Calculated properties

The (100) surface plane of TlSe-type In0.5Ga0.5Te (space group #140) (slab thickness = 4.1 Å) was studied in DFT-LDA, where its calculated energy band gap equals 0.6 eV.
A (101)-oriented slab of CaY4Pt5 (approximately 10 Å thick, {510} in cubic notation, with palladium replacing the outermost platinum) was studied in GGA-PBEsol, where its calculated energy band gap equals 0.0 eV.
Within HSE12, Ru4Rh3 (space group #176) is found to have a calculated energy band gap of 0.0 eV.
Fe2Pt2Pd5 (space group #12) was studied in HSE, where its calculated energy band gap equals 0.0 eV.
Within GGA-PBEsol, YCu2Si2 (space group #139) is found to have a calculated energy band gap of 0.0 eV.
Cs2Cd2SPo2 (space group #12) was studied in BLYP, where its calculated energy band gap equals 1.1 eV.
The (110) surface of HfNH (space group F-43m) (7.0 Å film) was studied in HSE, where its calculated energy band gap equals 2.8 eV.
Within r²SCAN+rVV10, HfS2 (space group R-3m) is found to have a calculated energy band gap of 1.3 eV. Measurements on HfS2 (CdI2-type layered hexagonal, P-3m1) find a band gap of 2.01 eV (single crystal, 300 K, optical absorption).
HfTa2Te6 (space group C2/m) was studied in SOGGA, where its calculated energy band gap equals 0.0 eV.
Within HSE, the (110) surface plane of MgCN2 (space group #122) (slab thickness = 9.5 Å) (remark: doubtful: the cells may differ in a second way, such as a distortion that only some of them made, so their differences needn't come from the stated change) is found to have a calculated energy band gap of 5.2 eV.
Within HSE, the (11-20) surface plane of CaLaPd2As2 (space group #164) (slab thickness = 8.6 Å) is found to have a calculated energy band gap of 0.0 eV.
Within GGA-PBEsol, NaAgIn2Te4 (space group I-42m) is found to have a calculated energy band gap of 0.2 eV.